Simulation summary

| formula | symmetry | experiment | functional | result |
|---|---|---|---|---|
| KCu4Ge2 | R-3m, #166 | - | r2SCAN+rVV10 | atomic volume 18 Å^3/atom |
| PdPtI4 | C2/c, #15 | - | DFT-HSE06 | calculated VBM–CBM gap 1.6 eV |
| Ag2MoO4 | Fddd | Ag2MoO4 (Fd-3m): formation enthalpy -840.6 kJ/mol, or -1.245 eV/atom (298.15 K) | DFT-PBE | ΔH_f -1.2 eV per atom |
| calcite (CaCO3) | - | formation enthalpy -1206.9 kJ/mol, or -2.5017 eV/atom (calcite) | DFT-r2SCAN | ΔH_f -2.4 eV per atom |
| 2H-MoTe2 | - | - | HSE06 with spin-orbit coupling | difference between the direct and fundamental band gaps (HSE06+SOC) 0.11 eV; E_g(HSE06) − E_g(HSE06+SOC) 0.05 eV |
| Cs2BaEuCl6 | Fm-3m, #225 | - | DFT-r2SCAN | atomic volume 39 Å^3/atom |
| LaCuSe2 | P2_1/c, #14 | volume 23.06 Å³/atom (diffraction) | DFT-r2SCAN | atomic volume 23 Å^3/atom |
| NiVO3 | P-1, #2 | - | r2SCAN+rVV10 | calculated VBM–CBM gap 0.5 eV |